Calculated properties

GeHf5N8 (I-4) was studied in PBE, where its cell volume per atom equals 14.8 Å³/atom. intermetallic ScTaAl2 (Pmn2_1) (-1% biaxial strain parallel to (001)) was studied in LAK, where its density of electronic states g(E) within roughly 0.2 eV on either side of the Fermi level equals 0.553 states/eV per atom. WReS3Se (P3m1) was studied in PBE+D3(BJ), where its net spin moment equals 0.09 μB/atom. PdRu5GeSi5 (P4mm) was studied in WC, where its computed bandgap energy equals 0.00 eV. InGaAlN3 (P3m1) was studied in HSE06@PBE, where its computed minimum direct band gap equals 2.819 eV. Within HSE06@PBE, InB2AlN4 (P3m1) is found to have a computed bandgap energy of 1.80 eV. Ta3VS10 (Pmm2) (at 3 GPa) was studied in MACE-MPA-0 (machine-learned potential), where its cell volume per atom equals 21.1 Å³/atom. Mn2CoPdSb2 (manganese cobalt palladium antimonide) (R3m) was studied in PET-OMat-S (machine-learned potential) (remark: without LO-TO splitting), where its highest optical phonon frequency at Γ equals 231 cm-1. Within SevenNet-l3i5 (machine-learned potential), TaNbNi6 (Pmm2) (+1.5% biaxial strain in the (100) plane) is found to have a strain energy Es of 5.162 meV atom⁻¹ and a mean biaxial stress (tension positive) of 4.339 GPa. Within PBE, BT2 (C2/m) is found to have a cell volume per atom of 13.1 Å³/atom. In the lab, BaTi2O5 (C2/m) shows a volume of 12.68 Å³/atom (diffraction). intermetallic Li5In4 (P-3m1) (uniaxial strain ε = +2.4% along [11-20]) was studied in revTPSS, where its density of electronic states g(E) within roughly 0.2 eV on either side of the Fermi level equals 0.171 states/eV per atom. Within PBE, HfSi2O6 (C222) (remark: doubtful) is found to have a hole effective mass (harmonic mean over directions) of 1.997 m₀. Fe5ZnO8 (F-43m) was studied in PBEsol, where its computed bandgap energy equals 0.00 eV. Within PW91, Pb2Ag2CTe (P-6m2) (in the Ba2Ag2CTe lattice) is found to have a computed bandgap energy of 0.00 eV. MnCuB8 (manganese copper boride) (C2/m) (under 6 GPa pressure) was studied in PBEsol, where its net spin moment equals 0.05 μB/atom. Within PBEsol, a 2D slab of Pt2ZrTiS8 (platinum zirconium titanium sulfide) (in the Hf2ZrTiS8 lattice) (remark: doubtful) is found to have an electron effective mass m* of 0.83 m₀. intermetallic Au2Bi (Fd-3m) was studied in PBEsol, where its density of electronic states g(E) within roughly 0.2 eV on either side of the Fermi level equals 0.229 states/eV per atom. intermetallic HoRhCoIn4 (Pnma) was studied in PBE, where its ΔHf equals -0.27 eV atom⁻¹. Within PBEsol, Fe5Co2PdNi2 (P4/mmm) is found to have a crystal density of 8.997 g/cm3, an avg. NN distance rNN of 2.442 angstrom, a unit-cell edge length a of 2.928 angstrom, a cell parameter along the c axis of 13.37 angstrom and an average of the 14 shortest interatomic distances from the Pd site of 2.730 angstrom. Within vdW-DF-cx, Zr2S3Se (P3m1) is found to have a ΔHf of -1.44 eV atom⁻¹. Within SevenNet-0 (machine-learned potential), molybdenum mononitride (P6_3/mmc) (uniaxial strain ε = +1.6% along [0001]) is found to have a cell volume per atom of 10.3 Å³/atom. Experiment gives unstrained MoN (P63mc) a volume of 10.01 Å³/atom (diffraction). SnSiO4 (Pmn2_1) was studied in HSE06@PBE, where its computed minimum direct band gap equals 3.889 eV. defect chalcopyrite zinc indium selenide was studied in PET-OMAD-S (machine-learned potential), where its cell volume per atom equals 26.5 Å³/atom. In experiments on it, the volume is 26.60 Å³/atom (diffraction). Within PBEsol, GaAl2Sb3 (gallium aluminum antimonide) (Imm2) is found to have a computed minimum direct band gap of 0.897 eV.